[PBEsol+D3(BJ)] GeSi5C6 (P3m1), P substituting for C (site 6 of 6), 1 in 24: calculated maximum bandgap in the neighbourhood of the Fermi energy = 1.060 eV, calculated HOMO-LUMO energy gap ΔEHL = 0.000 eV
[r2SCANh] rhombohedral As1 Sb3 Se3 (R3m): calculated maximum bandgap in the neighbourhood of the Fermi energy = 2.169 eV, calculated HOMO-LUMO energy gap ΔEHL = 2.169 eV
[r2SCAN+rVV10] rhombohedral ZnIn2S4 (R3m): calculated maximum bandgap in the neighbourhood of the Fermi energy = 0.581 eV, calculated HOMO-LUMO energy gap ΔEHL = 0.581 eV; vs expt.: band gap 2.99 eV (single crystal, 91 K, optical absorption)
[revPBE] tetragonal Hf1 O8 Zr3 (P-4m2): calculated maximum bandgap in the neighbourhood of the Fermi energy = 4.137 eV, calculated HOMO-LUMO energy gap ΔEHL = 4.137 eV
[HSE06@PBE] monoclinic Ba2 S4 Sn1 (P2_1/c), Se_{S} (site 1 of 4), 1-in-16 replacement: calculated maximum bandgap in the neighbourhood of the Fermi energy = 2.796 eV, calculated HOMO-LUMO energy gap ΔEHL = 2.796 eV
[HSE06+D3(BJ)] monoclinic Al1 Ga2 In1 O6 (Cm): calculated maximum bandgap in the neighbourhood of the Fermi energy = 3.882 eV, calculated HOMO-LUMO energy gap ΔEHL = 3.882 eV
[HSEsol] cubic K1 Na1 Se1 (F-43m), As_{Se}, 1-in-8 replacement: calculated maximum bandgap in the neighbourhood of the Fermi energy = 1.515 eV, calculated HOMO-LUMO energy gap ΔEHL = 0.000 eV, M_tot per cell = 1 μ_B, maximum spin magnetic moment on a single atom = 0.600 μ_B
[HSE06] trigonal S3 Se3 Sn2 Ti1 (P3m1): calculated maximum bandgap in the neighbourhood of the Fermi energy = 0.933 eV, calculated HOMO-LUMO energy gap ΔEHL = 0.933 eV
[PBE] trigonal Al1 Ga5 P6 (P3m1): calculated maximum bandgap in the neighbourhood of the Fermi energy = 1.613 eV, calculated HOMO-LUMO energy gap ΔEHL = 1.613 eV
[PBEsol] orthorhombic MgGeN2, C_{N} (site 2 of 2), 12.5% C doping: calculated maximum bandgap in the neighbourhood of the Fermi energy = 2.064 eV, calculated HOMO-LUMO energy gap ΔEHL = 0.391 eV; vs expt.: MgGeN2 (Pna21): band gap 4.28 eV (film, optical transmittance)
[r²SCAN] rhombohedral Ag3 As1 S3 (R3c), Si_{As}, 16.7% Si doping: calculated maximum bandgap in the neighbourhood of the Fermi energy = 0.505 eV, calculated HOMO-LUMO energy gap ΔEHL = 0.000 eV; vs expt.: undoped Ag3 As1 S3 (R3c): band gap 2.0 eV (approximate)
[PBE+D3(BJ)] smithsonite (ZnCO3) (R-3c), Au substituting for Zn, 1 in 6: calculated maximum bandgap in the neighbourhood of the Fermi energy = 2.123 eV, calculated HOMO-LUMO energy gap ΔEHL = 0.426 eV
[HSEsol] MgSnN2 (R3m), neutral Mg-on-Sn antisite, 28-atom cell (remark: doubtful): calculated maximum bandgap in the neighbourhood of the Fermi energy = 0.569 eV; vs expt.: undoped MgSnN2 (alloy, Fm-3m): band gap 2.3 eV
[HSE06@PBE] rhombohedral C1 Ga2 S1 (R3m): calculated maximum bandgap in the neighbourhood of the Fermi energy = 1.663 eV, calculated HOMO-LUMO energy gap ΔEHL = 1.663 eV
[HSE06@PBE] rhombohedral Al1 In1 O3 (R32), V_{O}⁰ (2-fold site), 40-atom simulation cell: calculated maximum bandgap in the neighbourhood of the Fermi energy = 2.235 eV, calculated HOMO-LUMO energy gap ΔEHL = 2.235 eV
[HSE06] Mg2Si (Fm-3m), Ge substituting for Si, 1 in 8: calculated maximum bandgap in the neighbourhood of the Fermi energy = 0.516 eV, calculated HOMO-LUMO energy gap ΔEHL = 0.516 eV; vs expt.: undoped Mg2Si (antifluorite, Fm-3m): band gap 0.77 eV (0 K, indirect)
[HSE06@PBE] rhombohedral La1 Rb1 S2 (R-3m), Se_{S}, 1-in-14 replacement: calculated maximum bandgap in the neighbourhood of the Fermi energy = 3.916 eV, calculated HOMO-LUMO energy gap ΔEHL = 3.916 eV; vs expt.: La1 Rb1 S2 (R-3m): band gap 3.84 eV (doped, band edge in photoluminescence excitation)
[r2SCANh] hexagonal Mo1 S4 W1 (P-6m2): calculated maximum bandgap in the neighbourhood of the Fermi energy = 1.485 eV, calculated HOMO-LUMO energy gap ΔEHL = 1.485 eV; vs expt.: Mo1 S4 W1 (alloy, P63/mmc): band gap 1.4 eV (photoluminescence at ambient conditions)
[PBE] YScTa2O8 (P2), F substituting for O (next to 2 Ta and 1 Y), 12.5% F: calculated maximum bandgap in the neighbourhood of the Fermi energy = 3.199 eV, calculated HOMO-LUMO energy gap ΔEHL = 0.136 eV
[PBE0@PBE] rhombohedral N8 Si3 Zr3 (R3), V_{N}⁰ (next to 1 Si), 28-atom simulation cell: calculated maximum bandgap in the neighbourhood of the Fermi energy = 1.800 eV, calculated HOMO-LUMO energy gap ΔEHL = 1.672 eV, M_tot per cell = 1 μ_B, maximum spin magnetic moment on a single atom = 0.196 μ_B
[HSE06@PBE] tetragonal HfO2, V_{Hf}⁰, biaxially strained by +1% in the (001) plane, cell of 24 atoms: calculated maximum bandgap in the neighbourhood of the Fermi energy = 3.657 eV, calculated HOMO-LUMO energy gap ΔEHL = 1.607 eV, M_tot per cell = 4 μ_B, maximum spin magnetic moment on a single atom = 0.411 μ_B; vs expt.: undoped HfO2 (monoclinic, P21/c): band gap 5.7 eV
[HSE06] Hg3Zn3Se3Te2S (P31m), neutral Se vacancy, 36-atom cell: calculated maximum bandgap in the neighbourhood of the Fermi energy = 1.565 eV, calculated HOMO-LUMO energy gap ΔEHL = 1.565 eV
[r²SCAN] orthorhombic As3 Ga1 In2 (Imm2), Si_{As} (next to 2 Ga and 2 In), 1-in-15 replacement: calculated maximum bandgap in the neighbourhood of the Fermi energy = 0.330 eV, calculated HOMO-LUMO energy gap ΔEHL = 0.000 eV
[rSCAN] sphalerite (ZnS), Ag_{Zn}, 25% Ag doping: calculated maximum bandgap in the neighbourhood of the Fermi energy = 2.113 eV, calculated HOMO-LUMO energy gap ΔEHL = 0.000 eV; vs expt.: undoped ZnS (zinc blende, F-43m): band gap 3.7 eV
[PBE] hexagonal Mo1 Te4 W1 (P-6m2), Bi_{Te} (next to 3 W), 1-in-16 replacement: calculated maximum bandgap in the neighbourhood of the Fermi energy = 0.682 eV, calculated HOMO-LUMO energy gap ΔEHL = 0.000 eV
[HSE03] monoclinic Cd4 Hg2 S5 Se1 (Cm): calculated maximum bandgap in the neighbourhood of the Fermi energy = 1.185 eV, calculated HOMO-LUMO energy gap ΔEHL = 1.185 eV
[WC] trigonal Ge1 Se1 Sn2 Te2 (P3m1), Bi_{Sn} (3-fold site), 1-in-8 replacement: calculated maximum bandgap in the neighbourhood of the Fermi energy = 0.338 eV, calculated HOMO-LUMO energy gap ΔEHL = 0.000 eV
[PBEsol+U] monoclinic Hf1 O8 Ti2 Zr1 (P2), Hf_{Ti}⁰ (site 1 of 2), 36-atom simulation cell: calculated maximum bandgap in the neighbourhood of the Fermi energy = 3.063 eV, calculated HOMO-LUMO energy gap ΔEHL = 3.063 eV
[HSE06@PBE] monoclinic Al2 Ga3 In1 N6 (Cm): calculated maximum bandgap in the neighbourhood of the Fermi energy = 2.856 eV, calculated HOMO-LUMO energy gap ΔEHL = 2.856 eV
[HSEsol] trigonal Cd5 Se1 Te5 Zn1 (P3m1), Sb_{Te} (site 4 of 5), 1-in-15 replacement (remark: doubtful): calculated maximum bandgap in the neighbourhood of the Fermi energy = 0.830 eV, M_tot per cell = 0.000 μ_B, maximum spin magnetic moment on a single atom = 0.000 μ_B
[HSE06@PBE] orthorhombic Cd8 S1 Se1 Te6 (Pmm2): calculated maximum bandgap in the neighbourhood of the Fermi energy = 1.100 eV, calculated HOMO-LUMO energy gap ΔEHL = 1.100 eV
[LDA] spinel ZnGa2O4 (Fd-3m): calculated maximum bandgap in the neighbourhood of the Fermi energy = 2.206 eV, calculated HOMO-LUMO energy gap ΔEHL = 2.206 eV